Calculated properties

[r2SCAN] rhombohedral GeSe [R3m]: calculated band gap = 0.4 eV [measured: GeSe (orthorhombic): band gap = 1.2 eV (approximate value)]
[HSE06] CuInBr4 [I-4]: calculated band gap = 2.7 eV
[revM06] ordered GaP0.25As0.75 [P-4m2], fixed Al4PAs3 cell: calculated band gap = 3.0 eV [measured: GaP0.25As0.75 (alloy, F-43m): band gap = 1.72 eV (film, photoluminescence)]
[HSE06] W4NiGaC2 [P-6m2]: calculated band gap = 0.0 eV
[optPBE-vdW] PbB2SnO6 [R-3], uniaxial ε_[0001] = +3%, ε⊥ = 0: calculated band gap = 3.1 eV
[HSE06] InPS3Se [P1], -3% axial strain in the [001] direction: calculated band gap = 3.2 eV
[HSEsol] ordered Ga0.6Al0.4As0.2Sb0.8 [Imm2], +1.5% axial strain in the [010] direction: calculated band gap = 0.8 eV
[r2SCAN+rVV10] MgCd2SeTe2 [Cm], at 2 GPa: calculated band gap = 1.6 eV
[PBEsol] LiInTe2 [P-3m1], -1.5% axial strain in the [11-20] direction: calculated band gap = 0.0 eV [measured: unstrained LiInTe2 (chalcopyrite, I-42d): band gap = 1.46 eV]
[r2SCAN+D3(BJ)-ATM+SOC] BaMgIn3 [I-4m2], +1% biaxial strain in the (001) plane: calculated band gap = 0.0 eV
[HISS] MgRhF6 [R-3]: calculated band gap = 3.5 eV
[r2SCAN] Li9BiSb2 [Immm]: calculated band gap = 1.0 eV
[rev-vdW-DF2] ordered Ga0.75Al0.25N [R3m]: calculated band gap = 2.1 eV [measured: Ga0.75Al0.25N (alloy, amorphous): optical gap = 4.1 eV (film, from transmission cutoff near 300 nm, UV-visible transmission)]
[HSE06] Sc2SSe2 [Immm], at 2 GPa: calculated band gap = 1.1 eV
[HSE06] Rb2CaCl2I2 [I4/mmm], at 1.5 GPa: calculated band gap = 5.4 eV
[PBEsol+DMFT] Sc3CoIn2 [P4/mmm], (110)-plane biaxial strain: +2.4%, cell clamped out of plane: calculated band gap = 0.0 eV